Formula & Symmetry & Case & experiment & Method & Remark & Result \\
\hline
pyrite-type palladium diselenide & - & - & PdSe2 (distorted pyrite-type orthorhombic, Pbca): density 6.77 g/cm³ & r²SCAN+rVV10 & - & unit cell dimension a 6.212 Å; D_calc 7.326 g/cc; mean nearest-neighbour (NN) spacing 2.468 Å; shortest Se–neighbor distance in the first coordination shell 2.399 Å; maximum first-shell Se–neighbour separation r_max 2.604 Å \\
defect chalcopyrite cadmium gallium telluride & I-4 & under uniaxial strain of -1.5% in the [001] direction & unstrained CdGa2Te4 (I-4): volume 31.32 Å³/atom (diffraction) & DFT (PBE) & - & V/N 33 Å^3/atom \\
ScCu2InO4 & C2/m & under uniaxial strain of +1.5% in the [001] direction & - & DFT (PBEsol) & - & strain-induced change in total energy 1.120 meV atom⁻¹; applied uniaxial stress (σ > 0 for tension) 2.000 GPa \\
TiSiC2 & R3m & +2% biaxial strain in the (0001) plane & - & r2SCAN meta-GGA & - & static dielectric constant κ 18 \\
Ti5CN4 & C2/m & -3% biaxial strain in the (001) plane & - & GFN1-xTB (tight binding) & - & strain-induced change in total energy 21.87 meV atom⁻¹; mean in-plane stress σ∥ (positive = tensile) -13.14 GPa \\
Pb2AlTaO6 & P4/mmm & - & - & SevenNet-l3i5 (machine-learned potential) & - & modulus of rigidity (Hill average) 95.13 GPa; E_Hill 240.8 GPa; second-order elastic constant C11 313.1 GPa; second-order elastic constant C12 104.1 GPa; second-order elastic constant C13 112.3 GPa; second-order elastic constant C33 259.7 GPa \\
Y4MgZnS8 & F-43m & -0.75% uniaxial strain along [111] & - & DFT (PBEsol) & - & calculated minimum direct energy gap 1.003 eV \\
CdCl2-type nickel chloride & - & - & ordered moment 2.11 μB (for Ni) & PBE+D3(BJ) & - & directionally averaged hole effective mass (harmonic mean) 1.241 m₀; highest spin moment of any atom 1.444 Bohr magnetons \\
Sr2GaSbO6 & P4/mmm & - & - & r2SCAN meta-GGA & - & modulus of rigidity (Hill average) 105.5 GPa; E_Hill 260.4 GPa; second-order elastic constant C11 331.1 GPa; second-order elastic constant C12 96.18 GPa; second-order elastic constant C13 93.54 GPa \\
Zn2LaSbO6 & R-3 & - & - & MACE-MPA-0 (machine-learned potential) & - & bulk modulus 127 GPa \\
Pb2RuTaO6 & P4/mmm & +2% uniaxial strain along [001] & - & DFT-LDA & - & total magnetic moment per atom 0.1 Bohr magnetons per atom \\
AlB2-type tantalum diboride & P6/mmm & under biaxial strain of +1.5% in the (0001) plane & - & DFT (PBEsol) & - & mean density of states in a window of roughly ±0.2 eV centred on EF 0.319 states/eV per atom; Fermi-surface average of vF 8.876 10⁵ m/s; strain-induced change in total energy 6.770 meV atom⁻¹; mean in-plane stress σ∥ (positive = tensile) 8.164 GPa \\
ordered InSe0.5S0.5 & P3m1 & at 1.5 gigapascals & - & PBE+D3(BJ) & - & unit cell dimension a 3.918 Å; unit-cell edge length c 15.93 Å; D_calc 5.344 g/cc; mean nearest-neighbour (NN) spacing 2.581 Å; shortest S–neighbor distance in the first coordination shell 2.534 Å; maximum first-shell S–neighbour separation r_max 2.535 Å \\
Ga3Al2BN6 & Cm & at 4 gigapascals & - & DFT (PBEsol) & - & average electron effective mass 0.29 m₀ \\
β-lithium metatitanate & C2/c & - & volume 8.86 Å³/atom (diffraction) & DFT (PBE) & - & V/N 9 Å^3/atom \\
ordered NbS1.5Se0.5 & P3m1 & - & - & GFN1-xTB (tight binding) & - & mean density of states in a window of roughly ±0.2 eV centred on EF 1.485 states/eV per atom \\
GeSb2SeTe3 & - & two-dimensional crystal, uniaxial Δa/a0 = +2%, with a the shortest lattice vector & - & DFT (PBE) & - & mean nearest-neighbour (NN) spacing 2.927 Å; thickness t measured between outermost atomic centres 10.99 Å; shortest Se–neighbor distance in the first coordination shell 2.660 Å; maximum first-shell Se–neighbour separation r_max 2.714 Å; resulting in-plane strain in the transverse direction -0.573 % \\
Ge2SiC & Cm & under uniaxial strain of +4.5% in the [001] direction & - & r2SCAN meta-GGA & - & mean density of states in a window of roughly ±0.2 eV centred on EF 0.101 states/eV per atom; strain-induced change in total energy 20.50 meV atom⁻¹; applied uniaxial stress (σ > 0 for tension) 8.336 GPa \\
InAlPAs & Pmm2 & at 1.5 GPa & - & DFT (PBE) & without LO-TO splitting & maximum zone-center phonon frequency (no LO-TO splitting) 398 cm-1 \\
Sc2B2SbP3 & Fmm2 & - & - & PET-OMat-S (machine-learned potential) & - & V/N 19 Å^3/atom \\
titanium disulfide & - & two-dimensional crystal & - & DFT (PBE) & without LO-TO splitting & maximum zone-center phonon frequency (no LO-TO splitting) 375 cm-1 \\
V3C2F & P-4m2 & at the lattice parameters of Ti3C2F & - & DFT (PBEsol) & - & mean density of states in a window of roughly ±0.2 eV centred on EF 0.976 states/eV per atom; electron spin polarization in an energy window around EF 48.36 %; highest spin moment of any atom 0.877 Bohr magnetons \\
Zr2AuCuSi4 & P-4m2 & - & - & r2SCAN meta-GGA & - & mean density of states in a window of roughly ±0.2 eV centred on EF 0.401 states/eV per atom \\
LaNiZn2 & Cmmm & under uniaxial strain of +3.6% in the [010] direction, other dimensions fixed & - & MACE-MPA-0 (machine-learned potential) & - & strain-induced change in total energy 8.323 meV atom⁻¹; applied uniaxial stress (σ > 0 for tension) 3.635 GPa \\
Mg3Cu3S5Se & P3m1 & - & - & r2SCAN meta-GGA & - & D_calc 3.394 g/cc; mean nearest-neighbour (NN) spacing 2.325 Å; unit cell dimension a 3.850 Å; unit-cell edge length c 19.16 Å; average of the 4 shortest interatomic distances from the Cu site 2.321 Å \\
Mg2ZnO3 & C2/m & -3% biaxial (001) strain at constant perpendicular cell length & - & DFT (PBEsol) & - & strain-induced change in total energy 24.24 meV atom⁻¹; mean in-plane stress σ∥ (positive = tensile) -14.32 GPa \\
Bi5SbSeTe8 & - & sheet, +2% biaxial strain in its plane & - & DFT (PBEsol) & - & ionisation energy 5.4 eV \\
Ca2BiNbO6 & P4/mmm & - & - & DFT (PBEsol) & doubtful & mean density of states in a window of roughly ±0.2 eV centred on EF 0.146 states/eV per atom \\
Rh3Cu3Sn2 & R-3m & - & - & DFT (PBEsol) & doubtful: it includes the strain energy of another functional's geometry & enthalpy of formation -0.1 eV atom⁻¹ \\
IrRu3Si4 & Pm & at the lattice parameters of IrNi3Si4 & - & DFT-LDA & - & calculated bandgap energy 0.0 eV \\
InAlN2 & Cm & -0.75% uniaxial strain along [010] & Al0.5In0.5N (alloy, wurtzite, P63mc): optical gap 2.56 eV (film, sputtered on sapphire, degenerate n-type 10^20-10^21 cm-3, Burstein-Moss shifted) & GLLB-SC & - & calculated minimum direct energy gap 2.397 eV \\
ZrSnTe4 & P-3m1 & - & - & rVV10 & without LO-TO splitting & maximum zone-center phonon frequency (no LO-TO splitting) 195 cm-1 \\